Calculations on Ba<sub>2</sub>O<sub>6</sub>RuSc (space group Fm-3m) with mBEEF (remark: not the ground state) yield a magnetic moment of 0.30 μB/atom.
Calculations on CrSe (space group P6<sub>3</sub>/mmc) with TM yield a magnetic moment of 1.84 μB/atom.
With HSE06+D3(BJ), we obtain for CdI2-type VI2 (space group P-3m1) a magnetic moment of 1.00 μB/atom.
Calculations on 2H-VS2 (space group P63/mmc) with LDA yield a magnetic moment of 0.00 μB/atom.
As measured, unstrained AlCoMn2 (F-43m) has a saturation moment per atom of 0.5 μB (polycrystal, 5 K, SQUID magnetometry). With r2SCAN+rVV10, we obtain for AlCoMn<sub>2</sub> (space group F-43m) (+3% (110) biaxial strain, out-of-plane dimension fixed) (remark: doubtful: the run may have ended in a false, metastable or unconverged electronic or spin state) a magnetic moment of 2.00 μB/atom.
With HSE, we obtain for Ba<sub>2</sub>HfMnO<sub>6</sub> (space group Fm-3m) (remark: not the ground state) a magnetic moment of 0.30 μB/atom.
With PBEsol0, we obtain for F<sub>6</sub>FeLi (space group R-3) (under +1.8% shear between [0001] and [11-20]) a magnetic moment of 0.38 μB/atom.
Calculations on MgTi2Pd3 (space group P4/mmm) (on the lattice of MgSc2Pd3) with r²SCAN yield a magnetic moment of 0.27 μB/atom.
With r2SCAN+rVV10, we obtain for CrHf<sub>2</sub>Rh (space group P4/mmm) a magnetic moment of 0.27 μB/atom.
With rVV10, we obtain for S<sub>4</sub>SnV (space group R3m) a magnetic moment of 0.17 μB/atom.
Calculations on Br<sub>5</sub>ClCs<sub>2</sub>Ru (space group I4mm) with HSE12s yield a magnetic moment of 0.22 μB/atom.
Calculations on Au<sub>8</sub>CoCu (space group Cmmm) with LDA (remark: not the ground state) yield a magnetic moment of 0.14 μB/atom.
With r²SCAN, we obtain for ZrCoNiSi2 (space group I-4m2) (-2% uniaxial strain along [001]) a magnetic moment of 0.27 μB/atom.
With PBEsol+U, we obtain for D03 Mg<sub>3</sub>Nd (remark: doubtful: the run may have ended in a false, metastable or unconverged electronic or spin state) a magnetic moment of 1.02 μB/atom.
With LAK, we obtain for In<sub>2</sub>TiY<sub>2</sub> (space group Immm) a magnetic moment of 0.43 μB/atom.
When unstrained Co2GaMn (L21 full Heusler, Fm-3m) is measured, the saturation moment per atom is 1 μB (single crystal, SQUID magnetometry). With LDA, we obtain for Heusler Co<sub>2</sub>GaMn (space group Fm-3m) (uniaxial [110] strain of +1.6%) a magnetic moment of 1.02 μB/atom.
Calculations on Co<sub>2</sub>MnNi<sub>2</sub> (space group C2/m) with HISS yield a magnetic moment of 1.84 μB/atom.
Calculations on CrF<sub>6</sub>Zn (space group R-3) (uniaxial [0001] strain of -2.4%) with GGA-PBEsol yield a magnetic moment of 0.25 μB/atom.
Calculations on CoIr<sub>2</sub>Ni (space group C2/m) with HSE yield a magnetic moment of 1.08 μB/atom.
With GGA-PBEsol, we obtain for F<sub>6</sub>MoSr (space group C2/m) a magnetic moment of 0.25 μB/atom.
With HSE12, we obtain for CrMnS<sub>6</sub>Ta (space group Cm) a magnetic moment of 0.67 μB/atom.
With HSE, we obtain for MoO<sub>3</sub>Y (space group Pnma) (uniaxial [001] strain of +2.4%) (remark: not the ground state) a magnetic moment of 0.60 μB/atom.
Calculations on TiCo3Al2 (space group P4/mmm) with GGA-PBEsol yield a magnetic moment of 0.07 μB/atom.
With r²SCAN, we obtain for ErPdCu4 (space group F-43m) a magnetic moment of 0.47 μB/atom.
Calculations on IrNi<sub>5</sub> (space group Cmmm) ((010)-plane biaxial strain: -0.75%) with r2SCAN+rVV10 yield a magnetic moment of 0.78 μB/atom.
Calculations on BaLaO<sub>6</sub>RuSr (space group R3) (uniaxial [11-20] strain of -1.5%) with HSE (remark: not the ground state) yield a magnetic moment of 0.30 μB/atom.
With OFR2, we obtain for HfMnRhRu (space group F-43m) a magnetic moment of 1.06 μB/atom.
With r²SCAN, we obtain for CCrN<sub>2</sub>Nb<sub>2</sub> (space group Immm) ((010)-plane biaxial strain: -3%) a magnetic moment of 0.00 μB/atom.
Calculations on MgMn<sub>5</sub>SSe<sub>5</sub> (space group Cm) (lattice parameters set to Ca<sub>5</sub>MgSSe<sub>5</sub> values) with GGA-PBEsol yield a magnetic moment of 2.08 μB/atom.
With PBEsol+U+SOC, we obtain for AlGdPdZn<sub>2</sub> (space group Imm2) a magnetic moment of 1.45 μB/atom.
With vdW-DF-cx, we obtain for MnPt8 (space group I4/mmm) (+2.25% shear strain between [100] and [001]) a magnetic moment of 0.50 μB/atom.
With GGA-PBEsol, we obtain for N<sub>3</sub>V<sub>2</sub>Zr (space group R32) (lattice parameters set to ZrNb<sub>2</sub>N<sub>3</sub> values) a magnetic moment of 0.12 μB/atom.